Compound & Symmetry & Case & Theory & Remark & Result \\
\hline
Zr2TeO6 & P21/c & - & r2SCAN & - & G 54 GPa; elastic modulus 136 GPa \\
Li13InNb14O28 & P-3 & - & r2SCAN & - & G 90 GPa; elastic modulus 227 GPa \\
Li2LaAlO4 & P3121 & - & an estimate of Ce³⁺'s light (PBEsol ΔSCF and a learned potential's force constants, scaled to measurement) & - & estimated Ce³⁺ 5d→4f emission energy 2.68 eV \\
ReSeS (001) & P-1 & - & r2SCAN+rVV10 & - & γ_surf 0.18 J m-2 \\
Re3Co & Pmmn & - & r2SCAN & the magnetic order is undecided & magnetization M 0.13 μ_B/atom \\
ZrAs3 & Pnma & - & r2SCAN+D4 & - & atomic volume 20.6 Å³ per atom \\
RbAlAs2S5 & P1 & Ge on As's site & derived from HSE06, and from the study of a defect (r2SCAN, against HSE06's band edges, with one trapped carrier's self-interaction removed) & - & depth of the dopant acceptor level from the nearest band edge 1.20 eV \\
MoTeO6 & P21/c & - & r2SCAN+U & - & incompressibility 79 GPa \\